Computed values

compound; symmetry; system; functional; computed VBM–CBM gap [eV]; experiment
BaPdCuGa2; P4/nmm; -; HSE06 hybrid DFT; 0.00; -
CsIBrF; I4/mmm; -; r2SCAN+rVV10; 1.79; -
Tl2ZrBr6; R-3; -; HISS+SOC; 3.94; -
Heusler HfPd2Sn; Fm-3m; -; HISS; 0.00; -
Cu2SiS3; Fdd2; (010) surface, 5.5 Å film; HSE12s; 1.28; bulk Cu2SiS3 (Cc): band gap = 2.56 eV (powder)
LaLuO₂Bi₂S₄; Imma, orthorhombic; -; HSE06+D3(BJ); 1.29; -
CoGe₂; -; (100)-oriented slab, about 7 Å thick, with Pt for the outermost Co; HSE06 hybrid DFT; 0.00; -
Sc₄NiCu₃(110); P4/mmm, tetragonal; 9.0 Å film; HSE06 hybrid DFT; 0.00; -